crystal & symmetry & case & experimental value & theory & volume [Å³/atom] \\
\hline
HfNbIr4B4 & P1 & - & - & DFT-r2SCAN & 11.8 \\
Li2Ag4O3 & C2/m & - & - & DFT-r2SCAN & 13.3 \\
La2Ru2Br & Amm2 & without spin polarization & - & r2SCAN+rVV10 & 26.9 \\
BiUO4 & R-3m & - & - & DFT-r2SCAN & 13.6 \\
CrTiSbO6 & P4_2nm & - & - & DFT-r2SCAN & 10.7 \\
Na2(N3)I & P21/c & - & - & DFT-r2SCAN & 20.8 \\
Fe11Co3Ir2 & Pm-3m & - & - & DFT-r2SCAN & 12.1 \\
rock-salt AgF & - & - & volume = 14.89 Å³/atom (diffraction) & DFT-PBE & 15.8 \\
EuCo2Os2B4 & P-4 & - & - & DFT-PBE & 11.7 \\
ZrTaNb2Co2 & Fmm2 & - & - & DFT-r2SCAN & 16.0 \\
HgMo6Se2S6 & R-3 & - & - & DFT-r2SCAN & 19.3 \\
RbLi4Br5 & P2_1 & - & - & DFT-PBE & 29.6 \\
Mg5Mn2Sn2Te3 & I4/mmm & - & - & DFT-r2SCAN & 23.7 \\
AuTeBr7 & P-1 & - & - & r2SCAN+rVV10 & 33.4 \\
MgSiO2(OH)2 & Pm & - & - & r2SCAN+rVV10 & 7.2 \\
AgBiTe2 & R-3m & - & AgBiTe2 (P-3m1): volume = 29.89 Å³/atom (diffraction) & rev-vdW-DF2 & 29.3 \\
Ca2SnCl6 & R-3 & - & - & r2SCAN+rVV10 & 28.2 \\
VMo2N3 & P-62m & - & - & DFT-r2SCAN & 9.6 \\
V5Ge3B & P6_3/mcm & - & - & DFT-PBE & 12.8 \\
Li3Rh & Fm-3m & - & - & DFT-r2SCAN & 13.3 \\
Ti2Al3C4 & P63/mmc & - & - & DFT-r2SCAN & 10.8 \\
HBO2 & P4_1 & - & HBO2 (P21/c): volume = 8.79 Å³/atom (183 K, diffraction) & r2SCAN+rVV10 & 6.6 \\
CaMnIrO6 & P312 & - & - & r2SCAN+U & 12.2 \\
CdP4 & P2_1/c & - & volume = 20.67 Å³/atom (diffraction) & DFT-r2SCAN & 20.7 \\
FeNiSb4 & P2/m & - & - & DFT-r2SCAN & 20.8 \\
Sc2Zr11Al3 & I4/mmm & - & - & DFT-r2SCAN & 21.7 \\
TlInS2-III & - & - & volume = 23.63 Å³/atom (diffraction) & HSEsol & 23.2 \\
Cu3PS4 & I-42m & - & Cu3PS4 (Pmn21): volume = 17.52 Å³/atom (diffraction) & HSEsol & 16.9 \\
Li5Sn2 & R-3m & - & volume = 18.37 Å³/atom (diffraction) & DFT-PBE & 18.1 \\
CsHgSe & Cm & - & - & HSEsol & 41.7 \\
RaTe2 & C2/c & - & - & DFT-PBEsol & 41.7 \\
Pd2SeI2 & I4_1/amd & - & - & DFT-r2SCAN & 34.8 \\